With DFT-PBEsol, we obtain for FrAuS (space group Cmcm) a volume per atom of 34.2 Å³/atom.
With MS2, we obtain for Li$_{4}$Se$_{3}$S (space group P3m1, No. 156) a m$_{h}$* (harmonic average over directions) of 0.774 m_e.
With DFT-HSE06, we obtain for GaSrSi (space group P$\bar{6}$m2, No. 187) a computed band gap of 0.00 eV.
With DFT-r2SCAN, we obtain for SnAgY (space group P$\bar{6}$m2, No. 187) a computed band gap of 0.00 eV.
With DFT-PBEsol, we obtain for TiHfGe$_{2}$O$_{8}$ (space group I$\bar{4}$, No. 82) (remark: without LO-TO splitting) a top zone-centre optical mode of 778 cm^-1.
Calculations on Mn$_{3}$MoGe$_{2}$C$_{2}$ (space group P3m1, No. 156) with DFT-PBEsol yield a volume per atom of 11.3 Å³/atom.
With DFT-PBEsol, we obtain for InB$_{3}$P$_{3}$Sb (space group P3m1, No. 156) a c$_{33}$ of 280.2 GPa, a c$_{44}$ of 58.85 GPa, a Hill-averaged Poisson ratio of 0.263, an empirically estimated Vickers hardness of 9.283 GPa, an isotropic aggregate V$_{P}$ of 6.364 km/s and an aggregate shear-wave velocity V$_{S}$ of 3.611 km/s.
With DFT-r2SCAN, we obtain for Bi$_{4}$In$_{4}$CdS (space group R3m, No. 160) a volume per atom of 36.0 Å³/atom.
Calculations on W4Mo (space group Fmmm) with DFT-PBEsol (remark: without LO-TO splitting) yield a top zone-centre optical mode of 242 cm^-1.
Calculations on AgGeSeF (space group P4/nmm) with DFT-r2SCAN yield a density ρ of 6.567 g/cm³, a mean distance to the closest neighbouring atom of 2.576 Å, a lattice constant a of 3.891 Å, a c-axis lattice parameter of 9.300 Å and an average distance from the Ge site to its 4 nearest neighbors of 2.381 Å.
With DFT-r2SCAN, we obtain for SnIn$_{2}$CaO$_{6}$ (space group R3, No. 146) (+1.5% biaxial strain parallel to (10$\bar{1}$0), zero out-of-plane strain) a low-frequency dielectric constant of 12.1.
With AM05, we obtain for GeSi2C2Sn (space group I-4m2) a volume per atom of 15.4 Å³/atom.
With rSCAN, we obtain for NiAl7 (space group Fm-3m) (on the lattice of TiAl7) a computed band gap of 0.00 eV.
With DFT-PBEsol, we obtain for Li$_{2}$KCsCl$_{4}$ (space group Cmmm, No. 65) a highest Gamma-point phonon wavenumber of the calculated cell of 218.2 cm^-1.
With DFT-r2SCAN, we obtain for ZnCdSn2Sb4 (space group I-4) a ΔE$_{f}$ of -0.09 eV per atom.
With DFT-HSE06, we obtain for VNbN$_{2}$ (space group Imm2, No. 44) (remark: doubtful: it includes the strain energy of another functional's geometry) a ΔE$_{f}$ of -1.26 eV per atom.
Calculations on RbScTeSe (space group P1) with PET-MAD-S 1.6 (machine-learned potential) yield a ΔE$_{f}$ of -1.67 eV per atom.
With PET-OMAD-S (machine-learned potential), we obtain for LaAl$_{2}$SiSn (space group P3m1, No. 156) (remark: without LO-TO splitting) a top zone-centre optical mode of 341 cm^-1.
With SG4, we obtain for NiZrGe half-Heusler a conduction-band effective mass of 0.63 m_e.
With HSE06+D3(BJ), we obtain for V$_{8}$Se$_{3}$S (space group I4mm, No. 107) a near-Fermi-level density of states (DOS, window half-width ≈ 0.4 eV) of 0.453 states/eV per atom and an alloy formation enthalpy from the P4/nmm parent compounds V$_{2}$S and V$_{2}$Se of 4.165 meV per atom.
With MS2, we obtain for AgAuSrBa (space group F$\bar{4}$3m, No. 216) a volume per atom of 30.2 Å³/atom.
Calculations on scheelite-type VLuO$_{4}$ with DFT-r2SCAN (remark: without LO-TO splitting) yield a top zone-centre optical mode of 843 cm^-1. Measurements on VLuO4 (I41/a) find a highest zone-centre phonon of 830 cm⁻¹ (Raman).
With DFT (LDA), we obtain for HgLiKTe$_{2}$ (space group I$\bar{4}$m2, No. 119) a m$_{h}$* (harmonic average over directions) of 0.129 m_e.
Calculations on ZnAu$_{5}$La (space group I$\bar{4}$m2, No. 119) with DFT-r2SCAN yield a near-Fermi-level density of states (DOS, window half-width ≈ 0.2 eV) of 0.382 states/eV per atom.
With DFT-r2SCAN, we obtain for Li$_{2}$NaRbSe$_{2}$ (space group P4mm, No. 99) a volume per atom of 24.7 Å³/atom.
Calculations on GaScMg (space group P6$_{3}$/mmc, No. 194) with DFT-PBEsol (remark: without LO-TO splitting) yield a top zone-centre optical mode of 340 cm^-1.
Calculations on AgSeO3 (space group P21/m) with HISS yield a volume per atom of 12.4 Å³/atom.
With r²SCAN+SOC, we obtain for V$_{2}$Ba$_{3}$O$_{8}$ (space group R$\bar{3}$m, No. 166) (-1% (0001) biaxial strain) a volume per atom of 15.7 Å³/atom. When unstrained V2Ba3O8 (R-3m) is measured, the volume is 15.79 Å³/atom (diffraction).
With DFT-PBEsol, we obtain for Pd$_{4}$GeSi (space group P4/mmm, No. 123) a volume per atom of 15.6 Å³/atom.
With DFT-PBEsol, we obtain for TiZn2Sb (space group I-4m2) (on the lattice of ZrZn2Sb) a ρ$_{ab}$ (phonon-limited, 300 K) of 30.16 uOhm cm, a phonon-induced electrical resistivity in the c direction at 300 K of 51.18 uOhm cm, a λ of 0.364 and an electron MFP at 300 K of 5.170 nm.
Calculations on ScYO$_{4}$ (space group Cm, No. 8) (-1% (010) biaxial strain) with DFT-r2SCAN (remark: without LO-TO splitting) yield a top zone-centre optical mode of 919 cm^-1.
With DFT (LDA), we obtain for TaTiN$_{2}$ (space group P$\bar{3}$m1, No. 164) (using the HfTaN$_{2}$ cell parameters) a near-Fermi-level density of states (DOS, window half-width ≈ 0.2 eV) of 0.575 states/eV per atom and an average band velocity magnitude at E$_{F}$ of 3.406 10⁵ m/s.